At the HSE06@PBE level, the Si(001) surface [C2/m, no. 12] (7.9 Å slab, dangling bonds saturated with H) shows an ionization potential of 5.36 eV. At the PBE level, the (0001) surface of ilmenite-type ZnTiO3 [R-3] (9.2 Å film) shows an ionization potential of 6.42 eV. According to rev-vdW-DF2, a free-standing 2D crystal of BN [P-6m2, no. 187] (thickness of 3 layers) has an ionization potential of 5.95 eV. At the PBE level, the (010) surface plane of yttrium tantalum oxide YTaO4 [P21/c, no. 14] (4.9 Å slab) shows an ionization potential of 7.62 eV. At the r2SCAN level, the (010) surface of LaSbO4 [Pbcn] (12.9 Å film) shows an ionization potential of 5.47 eV. According to LDA, the (110) surface of zinc-blende GaP [F-43m] (11.5 Å film) has an ionization potential of 5.41 eV. When the (110) surface of GaP (F-43m) is measured, the ionisation energy is 6.01 eV ((110) face). At the PBEsol level, the ordered LiTa0.5Nb0.5O3(010) surface [Amm2, no. 38] (13.1 Å slab) shows an ionization potential of 7.69 eV. At the PBE level, the zincblende GaAs(110) surface [F-43m, no. 216] (6.1 Å slab) shows an ionization potential of 5.02 eV. As measured, the (110) surface of GaAs (F-43m) has an ionisation energy of 5.49 eV ((110) face, photothreshold). At the r2SCAN level, the ordered ZnSe0.2Te0.8(11-20) surface [R3m, no. 160] (8.5 Å slab) shows an ionization potential of 5.54 eV. At the r2SCAN level, a (110) film of LiAlF4 (about 9 Å thick, with H for the outermost F) shows an ionization potential of 7.96 eV. At the PBEsol level, the (110) surface of AlN [Fm-3m] (10.0 Å film) shows an ionization potential of 4.57 eV. Experiment gives AlN (P63mc) an ionisation energy of 9.5 eV (air-exposed epitaxial film, unchanged after sputter and anneal, synchrotron ARUPS). According to PBE+D3(BJ), a free-standing 2D crystal of Cu2WP2Cl2 [Fmm2, no. 42] (number of layers: 1) (remark: doubtful) has an ionization potential of 4.60 eV. At the HSE06 level, the zincblende AlP(110) surface (11.6 Å slab) shows an ionization potential of 6.24 eV. At the PBE level, the (010) surface of Si2N2O [Cmc21] (11.1 Å film) shows an ionization potential of 6.59 eV. According to rev-vdW-DF2, a free-standing 2D crystal of platinum sulfide PtS2 [P-3m1, no. 164] (thickness of 3 layers) has an ionization potential of 5.49 eV. At the PBE level, a sheet of Mo3WS4Te4 (remark: doubtful) shows an ionization potential of 5.83 eV. At the PBE level, the (110) surface of rock-salt PbSe [Fm-3m] (11.0 Å film) shows an ionization potential of 4.46 eV. At the PBEsol level, the GeC5(11-20) surface [P3m1, no. 156] (8.3 Å slab) shows an ionization potential of 4.87 eV. According to PBE+D3(BJ), the rocksalt KCl(001) surface (9.4 Å slab) has an ionization potential of 6.21 eV. Experimentally, KCl (Fm-3m) has an ionisation energy of 8.72 eV (photoelectric threshold). At the revPBE level, the chalcopyrite CuGaS2(110) surface [I-42d, no. 122] (7.6 Å slab) shows an ionization potential of 5.24 eV. According to PBEsol, a neutral Se-on-Te antisite in a sheet of Bi2Se2Te (35-atom cell) has an ionization potential of 5.94 eV. According to BLYP, the (11-20) surface of AlGaMgO4 [R3m] (4.8 Å film) has an ionization potential of 6.16 eV. At the PBE+D3 level, the α-cristobalite SiO2(001) surface (8.8 Å slab) shows an ionization potential of 8.07 eV. When SiO2 (amorphous) is measured, the ionisation energy is 9.4 eV. According to PBEsol, the (11-20) surface plane of calcium zinc antimonide CaZn2Sb2 [P-3m1, no. 164] (6.6 Å slab) has an ionization potential of 4.04 eV. At the WC level, the GeSiCSn(11-20) surface [R3m, no. 160] (3.7 Å slab) shows an ionization potential of 4.85 eV. According to PBEsol, the (110) surface of SnSiO4 [C2221] (10.2 Å film) has an ionization potential of 8.37 eV. At the PBE level, the Zn3O2S(100) surface [Imm2, no. 44] (6.9 Å slab) shows an ionization potential of 6.08 eV. At the PBE level, the (110) surface of SnGeSe2 [Cmc21] (12.5 Å film) shows an ionization potential of 4.64 eV. According to PBEsol, a free-standing 2D crystal of hafnium zirconium selenide Hf2ZrSe6 has an ionization potential of 5.48 eV. According to PBE, the (100) surface of GaAlN2 [Pmn21] (9.5 Å film) has an ionization potential of 5.84 eV. At the PBE+D3 level, the (110) surface of SnSe2 [I-42d] (10.2 Å film) shows an ionization potential of 5.88 eV. According to PBE+D3, the ordered Mg0.2Hg0.8S(100) surface [I-4m2, no. 119] (6.2 Å slab) has an ionization potential of 5.24 eV.